r2SCAN gives ZrRhAl2 intermetallic (P4/mmm) a DOS near EF (about ±0.4 eV) of 0.536 states/eV per atom.
r2SCAN predicts that ordered Ga0.4Al0.6N (I4/mmm) has an a-axis lattice constant of 2.909 Å and a lattice parameter c of 20.60 Å.
evGW0@r²SCAN predicts that neutral H_i in NaCl-type SrS (supercell of 32 atoms) (remark: doubtful) has a calculated largest spacing between adjacent energy levels near the Fermi level of 2.088 eV. When undoped SrS (Fm-3m) is measured, the band gap is 4.1 eV (298 K).
r2SCAN gives NbIr (P4/mmm) an a-axis lattice constant of 2.861 Å and a lattice parameter c of 3.869 Å. In the lab, it shows a = 2.85, c = 3.861 Å (diffraction).
PBEsol gives the (110) surface of RuPt3 intermetallic (P4/mmm) (film thickness 3.9 Å) a surface energy per unit area of 2.47 J/m^2.
rVV10 gives an isolated sheet of SrCdAsI (R-3m) (thickness 1 layer) an average electron effective mass of 0.08 m₀.
r2SCAN predicts that In5GaP4As2 (P3m1) has an a-axis lattice constant of 4.161 Å and a lattice parameter c of 20.56 Å.
PBEsol gives Cu2ZnIn2SeS4 (Cm) a bulk modulus of 73 GPa.
LDA predicts that neutral Vac_Mo (site 1 of 2) in molybdenum vanadium telluride Mo3VTe8 (P-6m2) (supercell of 36 atoms) (remark: doubtful: the moment doesn't fit the electron count, so bands are partly filled on this k-mesh) has a total magnetic moment per cell of 2.612 μ_B and a largest local magnetic moment (spin contribution) of 1.169 μ_B.
optPBE-vdW gives the manganese gallium germanide Mn8Ga3Ge (Amm2) (remark: doubtful: it includes the strain energy of another functional's geometry) a formation energy of 0.14 eV per atom.
HSE06 predicts that neutral V_N (site 4 of 4) in scandium indium gallium nitride ScIn6GaN8 (C2/m) (32-atom host supercell, chemical potentials taken from the elemental phases) (remark: doubtful: it includes the strain energy of another functional's geometry) has a ΔEf of 1.94 eV.
r2SCAN gives Mg3SnSTeSe2 (Cm) a strong optical absorption onset E_onset at 10 μm⁻¹ of 2.145 eV, a reflectance (589 nm) of 37.03 %, an optical constant n at 589 nm of 4.079, an extinction coefficient κ (λ = 589 nm) of 0.337, an optical constant n at 193 nm of 1.869 and an extinction coefficient κ (λ = 193 nm) of 1.850.